Simulation summary

Within r2SCAN meta-GGA, Cs2InH5 in P4/mmm is found to have a lowest optical phonon at the zone centre (negative if imaginary) of 44.70 cm⁻¹. Within r2SCAN meta-GGA, Al6Si5 in R-3c is found to have a theoretical band gap of 0.77 eV. Within SevenNet-l3i5 (machine-learned potential), NbCr3Al2C2 in P3m1 is found to have a lowest optical phonon at the zone centre (negative if imaginary) of 66.10 cm⁻¹. Within HSE06 hybrid DFT, Zr2WTi2C5 in R3m (R3m order with 12% unlike pairs) (remark: doubtful: it includes the strain energy of another functional's geometry) is found to have an energy of formation of -0.77 eV per atom. Within r2SCAN+rVV10, V2Pt2Se5Te3 in P3m1 (in the unit cell of Ta2Pt2Se5Te3) is found to have a spin polarisation near the Fermi level of 65.23 % and a largest spin moment on one atom of 1.613 μB. Within MACE-MPA-0 (machine-learned potential), La2Pd4P3 in I-4m2 is found to have a shear modulus (Hill average) of 36.71 GPa, a Young's modulus (Hill average) of 99.11 GPa, an elastic constant C11 of 164.3 GPa, an elastic constant C12 of 81.19 GPa, an elastic constant C13 of 79.76 GPa and an elastic constant C33 of 181.2 GPa. Pu2InGe in P4/mmm was studied in DFT-LDA (remark: not the ground state), where its energy of formation equals -0.36 eV per atom. Pu2O3 in P-3m1 was studied in r2SCAN+SOC, where its largest spin moment on one atom equals 4.807 μB and its largest orbital moment on one atom, in size equals 1.298 μB. As measured, it has an ordered moment of 0.6 μB (powder, for Pu, neutron diffraction below the Neel temperature of 19 K).